Simulation summary

compound; space group; system; measured; theory; remark; result
SnSi7; P-43m; -1% biaxial strain in the (001) plane; -; optB88-vdW; -; computed smallest direct gap 0.380 eV
AgCuO₄; Amm2, no. 38; -; -; DFT-PBE; -; density of states within about 0.2 eV of the Fermi energy 0.705 states/eV per atom
Ag₅NiSn₂; Pmmn, no. 59; biaxially strained by +0.8% in the (100) plane; -; DFT-PBEsol; -; "longest Ag–neighbour distance in the first coordination sphere 3.125 angstrom; strain along the (100) plane normal -0.882 %"
SnSiGe₂O₈; P1̄, no. 2; biaxially strained by +1% in the (001) plane, cell otherwise fixed; -; BLYP; -; electron effective mass m* 0.21 m_e
Ru₂Ni₂GeSi₃; Pm, no. 6; -; -; PW91; -; cell volume per atom 13.5 Å3/atom
W2MoReSe8; P3m1; at 4 GPa; -; PBE+D3(BJ); -; computed energy band gap 0.00 eV
PZT 50/50; P4mm, no. 99; -; -; DFT-PBE; -; cell volume per atom 14.3 Å3/atom
cubic vanadium carbide; -; pressure: 20 GPa; -; optB88-vdW; without LO-TO splitting; highest-frequency Γ mode without LO–TO splitting 595 cm⁻¹
Pb₂ZrSnO₆; P4mm, no. 99; -; -; SevenNet-l3i5 (machine-learned potential); without LO-TO splitting; highest-frequency Γ mode without LO–TO splitting 725 cm⁻¹
zincblende vanadium nitride; -; -; -; DFT-r2SCAN; doubtful; energy difference ΔE vs. the rock salt (B1) structure 151.6 meV per atom
NbO2; C2/m; -; NbO2 (I41/a): volume = 11.72 Å³/atom (diffraction); DFT-r2SCAN; -; cell volume per atom 13.5 Å3/atom
LuInTa₂O₈; P2, no. 3; biaxially strained by +3% in the (001) plane; -; DFT-PBEsol; -; computed smallest direct gap 3.558 eV